We ran r2SCAN meta-GGA on AlInS2 in R-3m and found that its lowest optical phonon at the zone centre (negative if imaginary) is -45.04 cm⁻¹.
When Ni4Se3O in I-42m, #121 is calculated with PET-MAD-S 1.6 (machine-learned potential) (remark: doubtful: the cell and its end members may not have kept one structure), the energy of mixing from NiO and NiSe in the P42/mmc structure is 169.6 meV/atom.
We ran PET-OMAD-S (machine-learned potential) on Rb2SnCd2Te4 in C2/m, #12 (with the lattice vectors of Rb2SnZn2Te4) and found that its lowest optical phonon at the zone centre (negative if imaginary) is 37.59 cm⁻¹.
We ran optB88-vdW on Ba2PbSnSe3S in Pm, #6 and found that its lowest optical phonon at the zone centre (negative if imaginary) is 33.46 cm⁻¹.
When TaRh2Al3 in P4mm, #99 (with the lattice vectors of TaAg2Al3) is calculated with r2SCAN meta-GGA, the mean distance to the nearest neighbour is 2.590 Å and the mean distance from the Rh site to its 12 nearest neighbours is 2.689 Å.
We ran PET-OMat-S (machine-learned potential) on SrIrZn in P-6m2, #187 (remark: without LO-TO splitting) and found that its top optical phonon is 222 cm⁻¹.
When B4NPAs2 in P-4m2, #115 is calculated with SCAN, the computed band gap is 0.67 eV.
We ran DFT (PBEsol) on FeRu3Pt4 in I4/mmm, #139 (remark: not the ground state) and found that its computed band gap is 0.00 eV.
When MgCO3 in P321, #150 is calculated with PET-MAD-S 1.6 (machine-learned potential), the mean lattice thermal conductivity at 300 K is 8.736 W/(m K), the lattice thermal conductivity across the c axis at 300 K is 9.280 W/(m K), the lattice thermal conductivity along the c axis at 300 K is 7.647 W/(m K) and the mean lattice thermal conductivity at 300 K with a single isotope of each element is 8.824 W/(m K). As measured, MgCO3 (R-3c) has a thermal conductivity of 7.32 W/(m K) (polycrystal, 99% dense, 308 K, steady state). As measured, MgCO3 (magnesite, R-3c) has a thermal conductivity of 5.83 W/(m K) (polycrystal, 298 K, average over crystal orientations).
We ran r2SCAN+D3(BJ) on Ba4SbTe2Cl in I4/mmm, #139 and found that its lowest optical phonon at the zone centre (negative if imaginary) is 40.01 cm⁻¹.
When Sr3AsP in P3m1 is calculated with optB88-vdW (remark: doubtful: it relaxed to a cell whose proportions differ from the given one's by over 8%), the computed band gap is 1.28 eV.
When ZrNiCuSi2 in I-4m2, #119 is calculated with DFT (PBEsol), the bulk modulus is 174 GPa.